Calculated properties

Sb4STe5 (Cm), isolated sheet, 2 layers by LDA -> calculated minimum direct band gap 0.332 eV
YInV2O8 (100) surface (I-4m2), 10.5 Å film by HISS -> calculated minimum direct band gap 5.028 eV
ZnSbI (Cmcm), isolated sheet, 2 layers by LDA -> calculated minimum direct band gap 0.463 eV
HfSi2C3 (Imm2), (100) surface, 9.6 Å film by HISS -> calculated minimum direct band gap 2.114 eV
Na4TlI5 (001) surface (Immm), 11.5 Å film by r²SCAN+rVV10 -> calculated minimum direct band gap 3.207 eV
gallium tantalate (GaTaO4) (Pna2_1) by HSE06 -> calculated minimum direct band gap 4.930 eV
Y2Se2Te (010) surface (Immm), 8.4 Å film by r²SCAN -> calculated minimum direct band gap 2.074 eV
HfTiSSe3 (C2/m), isolated sheet, 2 layers by HSE06+D3 -> calculated minimum direct band gap 0.674 eV
K2Pd3Te4 (Fmmm) by TASK -> calculated minimum direct band gap 0.873 eV
zinc molybdate (ZnMoO4) (P2/c), (001) facet, 9.7 Å film by HSE06 -> calculated minimum direct band gap 4.802 eV; vs lab value: bulk ZnMoO4 (P2/c): band gap = 3.17 eV (powder, diffuse reflectance)
CsYbI3 (Pnma) by HSE12 (remark: 4f levels left out) -> calculated minimum direct band gap 5.247 eV
In2GaAlSe6 (010) surface (C2/c), 8.2 Å film by HSE06 -> calculated minimum direct band gap 1.371 eV
InGa4P4As (Cm), (010) surface, 7.9 Å film by LDA -> calculated minimum direct band gap 1.369 eV
Ba4CaTe5, slab model of the (11-20) surface, about 10 Å thick ({110} on the underlying cubic axes) by r²SCAN -> calculated minimum direct band gap 2.019 eV
ZnInNO (Pmc21), (010) surface, 17.4 Å film by HSE06 -> calculated minimum direct band gap 1.235 eV
BeTl2GeTe4 (001) surface (I-42m), 9.8 Å film by PBEsol (remark: doubtful: the gap is so narrow that the bands may be crossed or inverted) -> calculated minimum direct band gap 0.337 eV
Sc2In3N5 (11-20) surface (R3m), 5.2 Å film by HISS -> calculated minimum direct band gap 2.072 eV
copper indium sulfide (CuInS2) (Pna2_1), (010) facet, 3.9 Å film by HSE06 -> calculated minimum direct band gap 2.289 eV; vs lab value: bulk CuInS2 (chalcopyrite, I-42d): band gap = 1.43 eV
KLuO2 (11-20) surface (P6_3/mmc), 8.4 Å film by HISS+SOC -> calculated minimum direct band gap 3.488 eV
Ag2HgGeS3Te (Cm), (010) surface, 12.0 Å film by PBEsol -> calculated minimum direct band gap 0.919 eV
Be2SeTe (110) surface (I-42d), 5.7 Å film by PBEsol -> calculated minimum direct band gap 1.331 eV
lead(II) sulfide (PbS) (P6_3/mmc), (11-20) facet, 4.1 Å film by HSEsol -> calculated minimum direct band gap 2.351 eV; vs lab value: bulk PbS (rocksalt, Fm-3m): smallest direct gap = 0.41 eV (300 K, direct)
YScN2 (I41/amd), (110) surface, 13.3 Å film by LDA -> calculated minimum direct band gap 0.683 eV
CsAcTe2 (R-3m) by HSE06 -> calculated minimum direct band gap 2.942 eV, directionally averaged hole effective mass (harmonic mean) 0.489 m₀
InAlSe2 (001) surface (C2/c), 7.4 Å film by HSEsol -> calculated minimum direct band gap 1.993 eV
NaAlSe2 (I-42d), (110) surface, 4.7 Å film by HSE06 -> calculated minimum direct band gap 3.816 eV
anatase TiO2 (I41/amd), (101) surface, 3.5 Å film by PBEsol -> calculated minimum direct band gap 3.401 eV; vs lab value: bulk TiO2 (anatase, I41/amd): smallest direct gap = 3.5 eV
BiIn3Se6 (010) surface (P2_1/m), 8.3 Å film by PBEsol -> calculated minimum direct band gap 1.507 eV
Cd6Se5Te (P31m), (10-10) surface, 13.1 Å film by HSE06 -> calculated minimum direct band gap 2.129 eV
KNa2P (110) surface (Fm-3m), 12.7 Å film by vdW-DF-cx -> calculated minimum direct band gap 0.411 eV
YInSe2 (R3m), (11-20) surface, 8.1 Å film by HSE06 -> calculated minimum direct band gap 2.137 eV
HgZn2S3 (110) surface (Cmc2_1), 7.6 Å film by HSE12 -> calculated minimum direct band gap 3.156 eV